- MgZnCl4 [C2/m], sheet, 1 layer: DFT (LDA) calculated band-gap energy 5.00 eV
- HfSeTe3Zr [P3m1], As at the Te position (site 2 of 6), 1/18 substitution: DFT (LDA) (remark: doubtful: it includes the strain energy of another functional's geometry) substitution energy 0.77 eV
- Ga2PSb [P-4m2]: DFT-PBEsol cell length a 4.075 Å, length of lattice vector c 5.795 Å, density 5.043 g cm⁻³, average nearest-neighbor distance 2.458 Å, average distance from Ga to its 4 nearest neighbors 2.503 Å
- AlGa5N5P [Cm]: PBEsol+D3 (remark: doubtful: it includes the strain energy of another functional's geometry) E_f -0.54 eV/atom
- MgO2Zn (11-20) surface [R-3m], 7.5 Å thin film: DFT (r2SCAN) conduction band minimum below the vacuum level 3.65 eV
- GaTe, neutral Te on the Ga site in a sheet, calculated in a cell of 36 atoms: r2SCAN+D3(BJ) (remark: doubtful) work function 4.95 eV
- MnP-type PdGe [Pnma]: MACE-MPA-0 (machine-learned potential) cell volume per atom 16.5 A^3/atom; vs experiment: volume = 15.75 Å³/atom (diffraction)
- F2INaO2 [Cmcm], Cd at the Na position, 1/4 substitution: DFT (LDA) (remark: doubtful) total spin magnetic moment of the cell 0.333 μB, maximum atom-resolved spin moment 0.112 μB
- BaO6Ru2Sr [Amm2]: DFT (LDA) electronic DOS in a window of about ±0.4 eV centered on the Fermi energy 0.649 states/eV per atom, maximum atom-resolved spin moment 0.001 μB
- Rh3Si2 [P-3m1]: MACE-MPA-0 (machine-learned potential) E_f -0.82 eV/atom
- AsO4P [Pnma], Si at the P position, 1/8 substitution: r2SCAN+rVV10 (remark: doubtful: it includes the strain energy of another functional's geometry) substitution energy 0.94 eV
- HfO2 (100) surface [Pca21], 10.4 Å thin film: DFT-PBE (remark: doubtful: it includes the strain energy of another functional's geometry) surface energy 1.19 J/m²
- Bi2Li2SSe3 (100) surface [Imm2], 8.4 Å thin film: PBE0@PBE calculated band-gap energy 1.83 eV
- GaInSSe [P-6m2], neutral Ga on the In site, 32 atoms per supercell, pure elements as reference: PET-OMat-S+D3(BJ) (machine-learned potential) E_form -0.15 eV
- AlSb (100) surface [I-4m2], 13.7 Å thin film: DFT (LDA) work function 4.34 eV; vs experiment: AlSb (zincblende, F-43m): work function = 4.86 eV
- HfO8Ti2Zr [I-4m2], neutral vacant O site (site 2 of 2), 36 atoms per supercell, pure elements as reference: DFT-PBEsol (remark: doubtful: it includes the strain energy of another functional's geometry) E_form 6.04 eV